DFT results

PBEsol predicts that Pb (I41/amd, no. 141) (remark: doubtful: the cell is unstable against strain in DFT) has an elastic stiffness coefficient c11 of -68.58 GPa, an elastic stiffness coefficient c12 of 177.2 GPa, an elastic stiffness coefficient c13 of 26.13 GPa, an elastic stiffness coefficient c33 of 81.71 GPa and an elastic stiffness coefficient c44 of 3.75 GPa. PBE predicts that MgCd5 (P-62m, no. 189) (remark: doubtful: it includes the strain energy of another functional's geometry) has a ΔE_mix vs. P63/mmc Cd and P63/mmc Mg of -40.61 meV per atom. PBEsol predicts that InGaN2 (R-3m, no. 166) has a calculated minimum direct energy gap of 0.613 eV. Experiment gives In0.5Ga0.5N (alloy, wurtzite, P63mc) a band gap of 1.75 eV (film, 295 K, optical absorption). rev-vdW-DF2 gives RhAl (P63/mmc, no. 194) a calculated bandgap energy of 0.0 eV. PET-OMAD-S (machine-learned potential) predicts that K4HBr3 (Pm-3m, no. 221) has an average volume per atom of 33 Å³/atom. PBEsol predicts that TiWCuNi (F-43m, no. 216) has an average volume per atom of 13 Å³/atom. PET-OMAD-S (machine-learned potential) gives B2 BeNi (remark: without LO-TO splitting) a top zone-centre optical mode of 495 cm⁻¹. PBEsol gives Heusler TiNi2Sn (remark: without LO-TO splitting) a top zone-centre optical mode of 216 cm⁻¹. PBEsol gives tetragonal PtS (-3% (001) biaxial strain) an average volume per atom of 18 Å³/atom. In experiments on unstrained PtS (P42/mmc), the volume is 18.36 Å³/atom (diffraction). PET-OMAD-S (machine-learned potential) gives Cu3Au-type Ni3Sn (remark: without LO-TO splitting) a top zone-centre optical mode of 258 cm⁻¹. r2SCAN+D3(BJ) gives B1 NaBr (under uniaxial strain of -2% in the [001] direction) a calculated minimum direct energy gap of 5.127 eV. Experiment gives unstrained NaBr (NaCl structure, Fm-3m) a band gap of 7.5 eV (approximate value). r²SCAN predicts that Ba2N (R-3m, no. 166) (-1.2% (0001) biaxial strain) has an average volume per atom of 35 Å³/atom. Experimentally, unstrained Ba2N (R-3m) has a volume of 35.03 Å³/atom (293 K, diffraction). PBEsol gives ScNi (Pm-3m, no. 221) (external pressure of 8 GPa) an average volume per atom of 14 Å³/atom. In the lab, ScNi (Pm-3m) at ambient pressure shows a volume of 15.94 Å³/atom (diffraction). SevenNet-l3i5 (machine-learned potential) predicts that CaCAs2 (R-3m, no. 166) (remark: doubtful: it relaxed to a cell whose proportions differ from the given one's by over 8%) has an average volume per atom of 30 Å³/atom. PET-OMat-S (machine-learned potential) gives InAlP2 (P-4m2, no. 115) (under uniaxial strain of -3.6% in the [100] direction) an average volume per atom of 23 Å³/atom. rigid-ion Morse (force field) predicts that normal spinel Mg2SnO4 has an average volume per atom of 12 Å³/atom.